crystal; space group; system; functional; remark; result; experimental value
indium manganese gallium fluoride InMnGaF6; #149; (0001)-plane biaxial strain: -3%; HSE06; -; "lattice constant a 5.299 Å; density 3.910 g/cm³; longest distance from F to its first shell of neighbours 2.103 Å"; -
iron(II) sulfide; #129; -; r2SCAN+D3(BJ); -; "lattice constant a 3.553 Å; lattice constant c 4.980 Å; density 4.644 g/cm³; mean distance to the nearest neighbour 2.144 Å; shortest distance from Fe to its first shell of neighbours 2.144 Å; longest distance from Fe to its first shell of neighbours 2.144 Å"; a = 3.675, c = 5.03 Å (mackinawite, sulfur-deficient FeS1-x, x 0.04-0.07), density = 4.3 g/cm³ (mackinawite, natural mineral, minor Ni, calculated from X-ray cell)
cobalt zinc antimonide CoZnSb; #216; -; r2SCAN; -; "lattice constant a 5.845 Å; density 8.184 g/cm³; mean distance to the nearest neighbour 2.531 Å"; -
S1 Se1 Si1; #12; -; HSE06+D3; -; "lattice constant a 11.84 Å; lattice constant b 5.694 Å; lattice constant c 5.705 Å; density 2.736 g/cm³; mean distance to the nearest neighbour 2.177 Å; β of the conventional cell 118.6 °"; S1 Se1 Si1 (phase not stated): density = 2.63 g/cm³ (orthorhombic, shock-synthesised)
ZrNbWPd; Immm; -; r2SCAN; -; "lattice constant a 3.411 Å; lattice constant b 4.520 Å; lattice constant c 18.00 Å; density 11.35 g/cm³; mean distance to the nearest neighbour 2.800 Å; shortest distance from Pd to its first shell of neighbours 2.786 Å"; -
Ca2 I1 P1; #166; -; PBEsol; -; "lattice constant a 4.248 Å; lattice constant c 21.99 Å; density 3.451 g/cm³; mean distance to the nearest neighbour 2.953 Å"; a = 4.31 Å
SnS2; R-3m; +3% uniaxial strain along [1-100]; r2SCAN+D3(BJ); -; "lattice constant a 3.736 Å; lattice constant c 53.10 Å; density 4.336 g/cm³; mean distance to the nearest neighbour 2.565 Å; shortest distance from S to its first shell of neighbours 2.565 Å; longest distance from S to its first shell of neighbours 2.614 Å"; "unstrained SnS2 (berndtite (beta), P-3m1): density = 4.46 g/cm³; unstrained SnS2 (rhombohedral R-3m): a = 3.64, c = 53 Å"
Pt-Ag compound Pt3Ag2; #12; -; PBEsol; -; "lattice constant a 4.777 Å; lattice constant b 2.767 Å; lattice constant c 11.82 Å; density 17.17 g/cm³; mean distance to the nearest neighbour 2.760 Å; mean distance from Ag to its 12 nearest neighbours 2.801 Å"; -
SnGeSeTe; R3m; at 1.5 GPa; r2SCAN; -; "lattice constant a 4.178 Å; lattice constant c 21.43 Å; density 6.120 g/cm³; mean distance to the nearest neighbour 2.822 Å; shortest distance from Ge to its first shell of neighbours 2.827 Å; longest distance from Ge to its first shell of neighbours 3.080 Å"; -
As1 Au1 Te4; #12; uniaxial strain ε = +0.75% along [100]; PBEsol; -; "lattice constant a 12.69 Å; lattice constant b 4.184 Å; lattice constant c 7.117 Å; density 8.294 g/cm³; mean distance to the nearest neighbour 2.831 Å; shortest distance from Au to its first shell of neighbours 2.805 Å"; -
indium antimonide; #63; (010)-plane biaxial strain: +1.2%; r2SCAN; -; "lattice constant a 6.148 Å; lattice constant b 6.118 Å; lattice constant c 18.64 Å; density 6.723 g/cm³; mean distance to the nearest neighbour 2.967 Å; longest distance from Sb to its first shell of neighbours 4.145 Å"; unstrained InSb (F-43m): density = 5.78 g/cm³ (300 K)
C40 CrSi2; P6222; -; r2SCAN; -; "lattice constant a 4.366 Å; lattice constant c 6.316 Å; density 5.167 g/cm³; mean distance to the nearest neighbour 2.453 Å; shortest distance from Si to its first shell of neighbours 2.452 Å; longest distance from Si to its first shell of neighbours 2.525 Å"; a = 4.422 Å, density = 4.91 g/cm³ (C40)
magnesium acetylide; #136; (001)-plane biaxial strain: -0.5%; r2SCAN; -; "lattice constant a 3.917 Å; lattice constant c 4.951 Å; density 2.113 g/cm³; mean distance to the nearest neighbour 1.545 Å; shortest distance from C to its first shell of neighbours 1.244 Å; longest distance from C to its first shell of neighbours 1.244 Å"; "unstrained MgC2 (P42/mnm): a = 3.934, c = 5.021 Å (powder, diffraction); unstrained MgC2 (tetragonal, P42/mnm): density = 2.1 g/cm³"
barium indium oxide Ba3In2O6; #139; (110)-plane biaxial strain: -2%; r2SCAN; -; "lattice constant a 4.188 Å; lattice constant c 21.22 Å; density 6.586 g/cm³; mean distance to the nearest neighbour 2.232 Å; shortest distance from In to its first shell of neighbours 2.065 Å; longest distance from In to its first shell of neighbours 2.127 Å"; unstrained Ba3In2O6 (I4/mmm): a = 4.187, c = 21.704 Å (diffraction)
TaVMn4Ga2; I4/mmm; -; r2SCAN; doubtful; "lattice constant a 5.985 Å; lattice constant c 6.320 Å; density 8.672 g/cm³; mean distance to the nearest neighbour 2.641 Å"; -
tantalum diselenide; #166; (0001)-plane biaxial strain: +3%; r2SCAN+D3(BJ); -; "lattice constant a 3.583 Å; lattice constant c 18.99 Å; density 7.995 g/cm³; mean distance to the nearest neighbour 2.609 Å; shortest distance from Se to its first shell of neighbours 2.609 Å; longest distance from Se to its first shell of neighbours 2.609 Å"; unstrained TaSe2 (CdCl2 type, R-3m): a = 3.446, c = 19.101 Å (X-ray powder diffraction), density = 8.593 g/cm³ (powder, X-ray density)